First-principles data

DFT (PBE) predicts that Ag2PdO2 (0 1 0) [Immm] (6.8 Å film) has an E_surf of 0.72 J/m^2. DFT (PBE) gives P substituting for Se (next to 3 Cd and 1 Zn) in CdZnSSe [P3m1] (1 in 8) (remark: doubtful: the moment doesn't fit the electron count, so bands are partly filled on this k-mesh) a net spin magnetization integrated over the cell of 0.557 μ_B and a max. atomic spin moment ms of 0.124 μ_B. SCAN gives a scandium-on-tantalum substitution in HfTaC2 [R-3m] (14.3% Sc) an electronic DOS in a window of about ±0.4 eV centered on the Fermi energy of 0.220 states/eV per atom. DFT (PBEsol) predicts that FeCo5 [P2/m] has a net spin moment of 1.78 μ_B/atom. r2SCAN meta-GGA predicts that TiCo (1 1 0) [Pm-3m] (8.3 Å film) (remark: doubtful) has an electronic DOS in a window of about ±0.2 eV centered on the Fermi energy of 0.563 states/eV per atom, a spin polarization around the Fermi energy of 26.98 % and a max. atomic spin moment ms of 1.204 μ_B. r2SCAN meta-GGA gives a lead-on-aluminum substitution in KAlSeTe [Fmmm] (1 in 8) a net spin magnetization integrated over the cell of 1 μ_B and a max. atomic spin moment ms of 0.139 μ_B. DFT (PBEsol) predicts that Al3InSb4 [P-43m] has a mean atomic volume of 30.5 Å³ per atom. r2SCAN meta-GGA predicts that the (010) surface of GeSiO4 [Cmmm] (12.3 Å film) has an E_vac − E_CBM of 4.97 eV. BLYP gives L12 ZrIr3 an electronic DOS in a window of about ±0.2 eV centered on the Fermi energy of 0.718 states/eV per atom and a ⟨vF⟩ of 5.126 10⁵ m/s. HSE06 hybrid DFT gives a neutral germanium-site vacancy in GeSi2N4 [Cc] (28-atom cell) a calculated largest Eg near the Fermi energy of 2.617 eV, a calculated gap between the highest occupied and lowest unoccupied levels of 1.295 eV, a net spin magnetization integrated over the cell of 4 μ_B and a max. atomic spin moment ms of 0.555 μ_B. PBE0@PBE gives hexagonal CdS (11-20) (6.3 Å film) an E_vac − E_CBM of 3.52 eV. Experimentally, CdS (P63mc) has an electron affinity of 4.8 eV (single crystal, photoemission). WC gives rock salt MgS (0 0 1) [Fm-3m] (12.9 Å film) an E_vac − E_CBM of 2.73 eV. PET-OMat-S (machine-learned potential) gives PtCoCu4Ni2 [P4/mmm] an excess enthalpy over a mechanical mixture of P4/mmm PtCoNi6 and P4/mmm PtCoCu6 of 37.22 meV per atom. MACE-MPA-0 (machine-learned potential) gives NbW2Mo3 [C2/m] a heat of formation of -0.06 eV atom⁻¹. r2SCAN meta-GGA predicts that TaW [Cmmm] has an electronic DOS in a window of about ±0.2 eV centered on the Fermi energy of 0.729 states/eV per atom and a ⟨vF⟩ of 6.506 10⁵ m/s. PBE0@PBE predicts that the (010) surface of InAlN2 [Pmc21] (17.4 Å film) has a calculated VBM–CBM gap of 2.68 eV. Experimentally, Al0.5In0.5N (alloy, wurtzite, P63mc) has an optical gap of 2.56 eV (film, sputtered on sapphire, degenerate n-type 10^20-10^21 cm-3, Burstein-Moss shifted). r2SCAN meta-GGA predicts that a neutral silicon-site vacancy in orthorhombic tridymite (SiO2) [C222_1] (36-atom cell) has a net spin magnetization integrated over the cell of 2 μ_B and a max. atomic spin moment ms of 0.764 μ_B. PET-MAD-S 1.6 (machine-learned potential) gives Ga4AlP5 [Imm2] (remark: without LO-TO splitting) a highest optical phonon frequency at Γ of 434 cm-1. DFT-LDA gives Pb5S2Se3 (1 1 0) [C2/m] (12.3 Å film) a calculated lowest direct band-gap energy E_dir of 0.832 eV. DFT (PBE) predicts that a neutral silicon-site vacancy (10-fold site) in IrCoSi4 [R-3m] (24-atom cell, from the pure elements) (remark: doubtful: it includes the strain energy of another functional's geometry) has an energy of formation of 2.30 eV. DFT (PBE) gives the (110) surface of FeCu3 [P4/mmm] (3.6 Å film) a ⟨dNN⟩ of 2.482 angstrom, a film thickness measured between the outermost atomic centers of 1.762 angstrom and a minimum distance between any two atoms of 2.396 angstrom. SevenNet-l3i5 (machine-learned potential) predicts that a nitrogen-on-carbon substitution in 3C-SiC [F-43m] (1 in 16) has a substitutional energy of -1.11 eV. HSE06@PBE gives MgZnSe2 [R3m] a calculated lowest direct band-gap energy E_dir of 2.466 eV. DFT (PBE) predicts that hexagonal GeO2 (0001) (9.5 Å film) has an ionization potential of 8.22 eV.